Calculations on Fe5SiB2 (space group I4/mcm) with r2SCAN meta-GGA yield a magnetic moment of 1.41 μB/atom. Experiment gives it a saturation moment per atom of 1.133 μB (tetragonal Cr5B3 type, ceramic, 5 K, SQUID magnetometry).

Calculations on the orthorhombic GeI3(210) surface (space group Pnma) with r2SCAN+rVV10 yield a surface energy of 0.11 J/m2.

With r2SCAN meta-GGA, we obtain for rhombohedral yttrium oxyfluoride a density of 5.23 g/cm³, an energy above competing phases of -28 meV/atom and a cohesive energy of 6.82 eV/atom. As measured, it has a density of 5.23 g/cm³ (rhombohedral, powder, X-ray density, X-ray diffraction).

Calculations on tetragonal LiFe4Ni15 (space group P4/mmm) with r2SCAN meta-GGA yield a density of 8.56 g/cm³, an energy above competing phases of 9 meV/atom, a cohesive energy of 4.60 eV/atom and a states at Fermi level of 0.53 per eV per atom.

Calculations on FeAlF5 (space group Immm) with r2SCAN+U yield a largest atomic moment of 3.42 μB, a magnetisation of 0.00 T and a lead of parallel spins over the best other order of -1 meV per magnetic atom.

With r2SCAN meta-GGA, we obtain for the tetragonal strontium molybdate(001) surface a surface energy of 0.52 J/m2.

With r2SCAN meta-GGA, we obtain for the cubic Ti3ZnN(100) surface (space group Pm-3m) a surface energy of 1.95 J/m2.

Calculations on cubic InV4Te8 (space group F-43m) with r2SCAN+DMFT at 600 K with a fixed double counting, paramagnetic yield a paramagnet's gap by DMFT of 0.0 eV, an instantaneous local moment by DMFT of 2.375 μB and a lasting local moment by DMFT of 1.68 μB.

Calculations on triclinic C15H14ON2 (space group P-1) with r2SCAN+D4 yield a formation energy of -0.10 eV/atom.

Calculations on tetragonal Sr2Cu6P5 (space group I4/mmm) with r2SCAN meta-GGA yield a volume of 15.8 Å³/atom. Experiment gives Sr2Cu6P5 (I4/mmm) a volume of 16.06 Å³/atom (293 K, diffraction).

With r2SCAN+U, we obtain for CaV3O6 (space group P21/c) a calculated band gap of 0.37 eV.

With r2SCAN+rVV10, we obtain for tetragonal K6Co2O5 (space group P4_2/mnm) a largest atomic moment of 2.23 μB, a magnetisation of 0.00 T and a lead of parallel spins over the best other order of -97 meV per magnetic atom.